Compound & Space group & Case & measured & Theory & Remark & Result \\
\hline
trigonal InY$_{3}$Al$_{2}$N$_{6}$ (indium yttrium aluminum nitride) & P3m1 & - & - & DFT-PBE & - & density ρ 4.665 g/cm³; mean nearest-neighbour (NN) spacing 2.065 Å; unit-cell edge length a 3.582 Å; lattice constant c 16.64 Å; ⟨d$_{NN}$⟩ (Y site, 4-fold coordination) 2.221 Å \\
orthorhombic VAsO$_{5}$ & Pmn2$_{1}$ & -2.25% equibiaxial strain in (001) & unstrained VAsO5 (P21/c): volume = 11.92 Å³/atom (298 K, diffraction) & PET-OMat-S+D3(BJ) (machine-learned potential) & - & average volume per atom 12.9 Å3/atom \\
alpha-Bi2O3 & P21/c & +3% biaxial strain in the (010) plane, other dimensions held & - & DFT-r2SCAN & - & reciprocal of the direction-averaged inverse hole effective mass 1.288 mₑ; strain energy 13.49 meV atom⁻¹; average in-plane stress (tensile positive) 4.341 GPa \\
trigonal MoSSe & P-3m1 & - & - & PW91 & doubtful: it includes the strain energy of another functional's geometry & ΔH$_{f}$ -0.77 eV per atom \\
ErNi4B & P6/mmm & - & - & DFT-PBE & - & average volume per atom 12.2 Å3/atom \\
orthorhombic Sr$_{3}$P$_{4}$ (strontium phosphide) & Fdd2 & +3% uniaxial strain parallel to [001] & - & PET-OMAD-S (machine-learned potential) & - & strain energy 4.989 meV atom⁻¹; longitudinal stress in uniaxial tension (+) or compression (−) 2.052 GPa \\
tetragonal ScZnTlC$_{2}$ (scandium zinc thallium carbide) & P-4m2 & - & - & LDA (VWN) & doubtful & density of electronic states g(E) within roughly 0.2 eV on either side of the Fermi level 0.246 states/eV per atom \\
orthorhombic FeCo$_{2}$Ni$_{4}$Au intermetallic & Pmm2 & - & - & DFT-PBEsol & - & total magnetic moment per atom 1.02 Bohr magnetons per atom \\
trigonal Ge$_{5}$Si$_{2}$C & P3m1 & -1.5% uniaxial strain parallel to [11-20] & - & DFT-PBE & doubtful & density of electronic states g(E) within roughly 0.2 eV on either side of the Fermi level 0.066 states/eV per atom \\
α-Al$_{2}$O$_{3}$ & - & P = 5 GPa & - & DFT-PBEsol & - & volume change -1.941 % \\
Sn$_{2}$PtS$_{4}$Se$_{2}$ & - & 2D form, in-plane strain: -0.8%, biaxial & - & DFT-PBE & - & lowest Γ-point phonon frequency excluding acoustic modes (imaginary reported as negative) 53.29 1/cm \\
orthorhombic Mn$_{2}$Fe$_{3}$ intermetallic & Fmmm & -3.6% (001) biaxial strain, out-of-plane dimension fixed & - & DFT-PBEsol & - & mean nearest-neighbour (NN) spacing 2.303 Å; shortest center-to-vertex distance in the Fe coordination polyhedron 2.303 Å; distance from iron to the furthest atom in its first coordination sphere 2.392 Å \\
CsScF4 & I-4m2 & - & - & DFT (LDA) & - & ΔH$_{f}$ -3.80 eV per atom \\
rhombohedral FePd intermetallic & R-3m & -3% equibiaxial strain in (10-10) & - & DFT (LDA) & - & average volume per atom 12.5 Å3/atom \\
orthorhombic LaBiN$_{2}$Br$_{2}$ & Pmm2 & - & - & rVV10 & doubtful: it includes the strain energy of another functional's geometry & ΔH$_{f}$ -0.53 eV per atom \\
trigonal LaInTe$_{3}$ (lanthanum indium telluride) & P3m1 & - & - & r2SCAN+D3(BJ) & - & elastic modulus C$_{33}$ 33.23 GPa; elastic modulus C$_{44}$ 11.44 GPa; Voigt-Reuss-Hill Poisson ratio ν$_{VRH}$ 0.306 \\